Within PET-OMat-S (machine-learned potential), Ga_{Ti} in 1T-titanium(IV) telluride (P-3m1) (1 out of 9) (remark: doubtful: it includes the strain energy of another functional's geometry) is found to have a ΔE_sub of 2.1 eV.

Neutral Ni_{Mn} (14-fold site) in Co5 Mn4 Ni1 (P4/mmm) (40-atom simulation cell, with respect to the elemental phases) was studied in MACE-MPA-0 (machine-learned potential), where its formation energy equals 0.5 eV.

Within MACE-MPA-0 (machine-learned potential), Ba2 O3 Zn1 (C2/c) is found to have an atomic volume of 18 Å³ per atom. Measurements on it find a volume of 17.36 Å³/atom (diffraction).

Within optPBE-vdW, neutral Nb_{V} in Au2 Nb2 V1 (I4/mmm) (25-atom simulation cell, with respect to the elemental phases) (remark: doubtful: it includes the strain energy of another functional's geometry) is found to have a formation energy of 0.0 eV.

Within r2SCAN meta-GGA, Bi_{Be} in zinc-blende beryllium monosulfide (F-43m) (3.7% Bi doping) (remark: doubtful: the moment doesn't fit the electron count, so bands are partly filled on this k-mesh) is found to have a total spin magnetic moment of the cell of 0.554 μ_B and a largest local magnetic moment (spin contribution) of 0.108 μ_B.

The (11-20) surface of NiCuF6 (R-3) (9.7 Å film) was studied in HSEsol (remark: doubtful: the run may have ended in a false, metastable or unconverged electronic or spin state), where its calculated energy band gap equals 2.0 eV.

Within HSE06 hybrid DFT, the (110) surface of Nb3 Ta8 (C2/m) (8.9 Å thick) is found to have an E_vac − EF of 4.1 eV.

NiSe5SF2 (P1) was studied in rev-vdW-DF2, where its electron effective mass m* equals 0.96 m_e.

Within DFT (PBEsol), the (110) surface of Ir1 Mg2 Nb1 (F-43m) (18.0 Å thick) is found to have an E_surf of 1.8 J/m2.

Within r2SCAN meta-GGA, Si substituting for As in AgSnAsTe3 (P21/m) (25% Si) is found to have an a of 8.760 Å, a b lattice parameter of 4.145 Å, a c-axis length of 9.860 Å, an average nearest-neighbor distance at the 6-coordinate dopant site of 2.970 Å and a relative change in volume per atom of -1.189 %.

Sc_{Mg} (site 3 of 3) in Mg5 P8 (C2/m) (1 out of 10) was studied in r2SCAN meta-GGA, where its a equals 6.442 Å, its b lattice parameter equals 11.13 Å, its c-axis length equals 6.995 Å, its average nearest-neighbor distance at the 6-coordinate dopant site equals 2.708 Å and its relative change in volume per atom equals 0.027 %.

In2 S1 Te4 (C2/m) was studied in r2SCAN0, where its calculated energy band gap equals 1.8 eV.

Within HSE06 hybrid DFT, Cd1 Hg4 Mg2 Te7 (Cm) is found to have a calculated widest band gap in the vicinity of the Fermi level of 0.590 eV and a calculated gap between the highest occupied and lowest unoccupied levels of 0.590 eV.

Within DFT (PBEsol), Cs substituting for Rb in RbBS3 (P21/c) (1 in 8) (remark: doubtful: the cell isn't fully relaxed) is found to have a ΔE_sub of -0.1 eV.

Within HSE06 hybrid DFT, the (010) surface of P1 Pd2 (Cmc21) (8.3 Å thick) is found to have an E_vac − EF of 5.2 eV.

The (100) surface of Pu1 Sb1 Te1 (P4/nmm) (10.7 Å thick) was studied in PET-OMat-S (machine-learned potential), where its E_surf equals 0.8 J/m2.

A two-dimensional (2D) nanosheet of S1 Se7 Sn3 Ta1 (Pm) (N = 2 layers) was studied in optB88-vdW, where its E_vac − EF equals 5.5 eV.

Within DFT (PBEsol), Fe_{Pt} in Pt2 Rh2 Ti3 (C2/m) (1 out of 8) is found to have a ΔE_sub of 1.5 eV.

Neutral B_{i} in Cr1 Cu1 Ni14 (P4/mmm) (32-atom simulation cell, with respect to the elemental phases) was studied in SevenNet-l3i5 (machine-learned potential), where its formation energy equals -0.3 eV.

Within PET-OMat-S (machine-learned potential), Co1 Mn8 (I4/mmm) (remark: not the ground state) is found to have a bulk elastic modulus of 98 GPa.

Within HSE06 hybrid DFT, the (100) surface of Ag1 Au2 (Cmcm) (8.2 Å thick) (remark: doubtful) is found to have an E_vac − EF of 4.5 eV.

As_{Ge} (site 1 of 3) in Ge4 Hf1 La2 Pt3 (C222) (1 out of 12) was studied in optB88-vdW, where its average DOS within approximately ±0.4 eV of the Fermi level equals 0.385 states/eV per atom.

The (001) surface of Ni1 P1 Sc1 (Pnma) (3.5 Å thick) was studied in DFT (PBEsol), where its E_surf equals 1.9 J/m2.

Within DFT (PBEsol), the (110) surface of Cr2 V3 W6 (C2/m) (8.5 Å thick) is found to have an E_vac − EF of 4.7 eV.

Gd7 I12 Ru1 (R-3) was studied in SevenNet-l3i5+D3(BJ) (machine-learned potential), where its formation enthalpy equals -1.5 eV atom⁻¹.

S_{O} (site 5 of 7) in La1 O7 Ti3 (P21/m) (1 out of 28) was studied in MACE-MPA-0 (machine-learned potential), where its ΔE_sub equals 4.1 eV.

Within r2SCAN meta-GGA, Ta substituting for Sc (8-fold site) in Sc4Pt3Ag (R-3m) (1 in 16) is found to have an average DOS within approximately ±0.4 eV of the Fermi level of 0.651 states/eV per atom.

The (010) surface of disodium peroxide (Immm) (4.8 Å thick) was studied in DFT-LDA, where its electron affinity equals 2.2 eV.

The (11-20) surface of InAl3As2Sb2 (P3m1) (8.5 Å film) was studied in r2SCAN meta-GGA, where its calculated energy band gap equals 1.5 eV.

A neutral Hf-on-Cu antisite in HfRh2Cu (P4/mmm) (32-atom cell) was studied in rMS-RPBEl, where its average DOS within approximately ±0.4 eV of the Fermi level equals 0.501 states/eV per atom.

Within SevenNet-l3i5 (machine-learned potential), ZrPtZn2 (F-43m) (remark: without LO-TO splitting) is found to have a maximum zone-center phonon frequency (no LO-TO splitting) of 165 1/cm.

Within DFT (PBEsol), a thin (111)-oriented layer of Br6 Rb2 Zr1 (roughly 12 angstroms thick, using the ordered phase's crystallographic axes, outermost rubidium atoms replaced by potassium) is found to have an ionization energy of 6.4 eV.